Task: estimate the revPBE result for Li3In2 (space group R-3m, No. 166).
Answer: electronic DOS in a window of about ±0.4 eV centered on the Fermi energy 0.212 states/eV per atom

Q: What does DFT-PBE give for ordered Mg0.5Zn0.5SiO3 (space group Cm, No. 8)?
A: The volume per atom is 10.6 Å3/atom.

Task: estimate the DFT-PBE result for a (11-20) slab of NaInF4 (space group R-3m, No. 166) (3.9 Å film).
Answer: EA 3.70 eV

Q: What does DFT-PBE give for a (110) slab of NaLiSiH6 (space group F-43m, No. 216) (5.0 Å film)?
A: The specific surface energy is 0.33 J/m^2.

Task: estimate the DFT-PBEsol result for Br on the Te site in a sheet of MoSTe (1 in 12) (remark: doubtful).
Answer: work function 4.82 eV

Task: estimate the DFT-PBEsol result for Fe2Ni (space group I4/mmm, No. 139).
Answer: electronic DOS in a window of about ±0.2 eV centered on the Fermi energy 0.818 states/eV per atom, avg. Fermi velocity vF 3.590 10⁵ m/s, spin polarization ratio near the Fermi energy -32.14 % and largest on-site spin moment 2.528 μ_B

Q: What does DFT-PBEsol give for ordered Zr0.5Ti0.5O2 (space group P2/c, No. 13)?
A: The volume per atom is 12.7 Å3/atom.

Q: What does HSE06@PBE give for a (001) slab of cristobalite-type GeO2 (space group P41212, No. 92) (9.0 Å film)?
A: The EA is 5.64 eV.

Q: What does vdW-DF-cx give for a (100)-oriented film of ordered Ga0.25Al0.75 (about 13 Å thick ({211} on the underlying cubic axes))?
A: The computed E_gap is 0.00 eV.

Task: estimate the optB88-vdW result for neutral antisite Nb on the Ta sublattice (site 1 of 2) in ordered Ta0.75Nb0.25C (space group Pmmm, No. 47) (32-atom cell).
Answer: electronic DOS in a window of about ±0.4 eV centered on the Fermi energy 0.323 states/eV per atom

Q: What does DFT (r2SCAN) give for a neutral vacancy on the B sublattice in orthorhombic RuB2 (24-atom cell, B-rich)?
A: The formation energy E_f is 1.23 eV.

Q: What does DFT-PBEsol give for SnGe4C (space group P3m1, No. 156)?
A: The computed E_gap is 0.00 eV.

Task: estimate the DFT-PBE result for a neutral vacancy on the Pd sublattice in Pt3PdSi4 (space group Pm, No. 6) (32-atom cell).
Answer: electronic DOS in a window of about ±0.4 eV centered on the Fermi energy 0.267 states/eV per atom

Q: What does HSE06@PBE give for a (001) slab of PtPdSe4 (space group P21/c, No. 14) (5.9 Å film)?
A: The computed E_gap is 1.64 eV.

Q: What does DFT-PBE give for the (100) surface of LiBGeO4 (space group I-4) (11.3 Å film)?
A: The EA is 3.62 eV.

Q: What does optB88-vdW give for Pb on the Al site (next to 9 Al and 5 Ru) in Ru2Al3 (space group I4/mmm, No. 139) (1 in 15)?
A: The electronic DOS in a window of about ±0.4 eV centered on the Fermi energy is 0.299 states/eV per atom.

Q: What does RPBE give for a (110) slab of IrCoAl2 (space group Fm-3m, No. 225) (4.1 Å film)?
A: The work function is 4.70 eV.

Q: What does optB86b-vdW give for ordered Hf0.5Zr0.5SSe (space group C2/m, No. 12)?
A: The computed smallest direct gap is 0.239 eV.

Q: What does DFT-PBE give for SrRuO3 (space group I4/mcm, No. 140)?
A: The a is 5.562 Å, the c is 8.033 Å, the calculated density is 6.327 g cm⁻³, the mean distance to the closest neighbouring atom is 2.115 Å and the mean bond length at the Ru site for 6-fold coordination is 2.003 Å.
As measured, SrRuO3 (orthorhombic, Pnma) has a density of 6.484 g/cm³.

Task: estimate the DFT-PBE result for the (100) surface of Ga2NP (space group Pmn21) (3.5 Å film) (remark: doubtful: it includes the strain energy of another functional's geometry).
Answer: specific surface energy 0.46 J/m^2

Q: What does revPBE give for a (010) slab of ordered TiSi0.5Ge0.5 (space group P-6m2, No. 187) (3.5 Å film) (remark: doubtful)?
A: The electronic DOS in a window of about ±0.2 eV centered on the Fermi energy is 0.450 states/eV per atom.

Task: estimate the DFT-PBE result for a (001) slab of FeS (space group Pnma, No. 62) (8.4 Å film) (remark: doubtful).
Answer: specific surface energy 0.49 J/m^2

Task: estimate the DFT (LDA) result for a 2D form of BN (space group P-6m2, No. 187) (2 layers).
Answer: me* 0.50 m₀

Task: estimate the r2SCAN+rVV10 result for fcc Ni.
Answer: volume per atom 10.4 Å3/atom
In experiments on it, the volume is 10.94 Å³/atom (293 K, diffraction).